1. orthorhombic WIn$_2$O$_6$ (#19): r2SCAN bulk modulus K 166 GPa
2. trigonal InCoTeO$_6$ (#149): r2SCAN+U bulk modulus K 185 GPa
3. cubic SnAuCu$_4$ (#216): r2SCAN bulk modulus K 132 GPa
4. VMoFe2 (P4/mmm): r2SCAN bulk modulus K 168 GPa
5. trigonal Al$_2$Ti$_8$C$_3$N$_3$ (#164): r2SCAN bulk modulus K 195 GPa
6. monoclinic CdCu$_2$SiTeSe$_3$ (#8): r2SCAN bulk modulus K 63 GPa
7. monoclinic BaSe$_2$ (#15): r2SCAN+rVV10 bulk modulus K 35 GPa
8. monoclinic Au$_2$Pt$_3$Ba$_8$ (#12): r2SCAN bulk modulus K 22 GPa
9. HfAuAl (P-62m): r2SCAN bulk modulus K 153 GPa
10. rhombohedral ordered Ta$_{1.5}$Nb$_{1.5}$Sn (#155): r2SCAN bulk modulus K 181 GPa
11. triclinic Zr$_4$O$_5$N$_2$ (#1): r2SCAN bulk modulus K 225 GPa
12. orthorhombic PtRuFeTa (#47): r2SCAN bulk modulus K 250 GPa
13. monoclinic C$_{12}$H$_{19}$Cl$_3$O$_2$ (#4): r2SCAN+rVV10 bulk modulus K 10 GPa
14. CaLaCrMoO6 (Pc): r2SCAN+U bulk modulus K 186 GPa
15. monoclinic Pt$_4$Mg$_7$La$_3$ (#12): r2SCAN bulk modulus K 69 GPa
16. orthorhombic Rh$_2$Sc$_3$Si$_3$ (#63): r2SCAN bulk modulus K 138 GPa
17. Ti4CuZn5 (P4/mmm): r2SCAN bulk modulus K 118 GPa
18. orthorhombic InAuLa$_2$Te$_5$ (#36): r2SCAN+rVV10 bulk modulus K 49 GPa
19. orthorhombic SnCa$_2$O$_4$ (#74): r2SCAN bulk modulus K 115 GPa [experimental value: SnCa2O4 (orthorhombic Pb2PtO4-type, Pbam): bulk modulus 125 GPa (300 K, high-pressure synchrotron powder XRD)]
20. monoclinic Au$_2$Pd$_2$Mg$_3$ (#12): r2SCAN bulk modulus K 106 GPa
21. cubic AlCuY$_2$ (#225): r2SCAN bulk modulus K 70 GPa
22. LaAg9Zn3 (C2/m): r2SCAN bulk modulus K 94 GPa
23. cubic Zn$_4$CrHf (#216): r2SCAN bulk modulus K 114 GPa
24. hexagonal Pd$_2$MgYAs$_2$ (#194): r2SCAN bulk modulus K 103 GPa
25. orthorhombic VTiC (#62): r2SCAN bulk modulus K 187 GPa
26. tetragonal Ag$_6$YSi$_2$ (#123): r2SCAN bulk modulus K 103 GPa
27. orthorhombic Sn$_2$PdCa (#63): r2SCAN bulk modulus K 65 GPa
28. orthorhombic Al$_3$Ag$_2$ (#71): r2SCAN bulk modulus K 100 GPa
29. Sr4Bi2S (Cmce): r2SCAN+rVV10 bulk modulus K 34 GPa
30. A15 AuZr$_3$: r2SCAN bulk modulus K 124 GPa
31. GaCr3VTe8 (R3m): r2SCAN+rVV10 bulk modulus K 45 GPa
32. monoclinic AgCrS$_2$O$_8$ (#12): r2SCAN+U bulk modulus K 53 GPa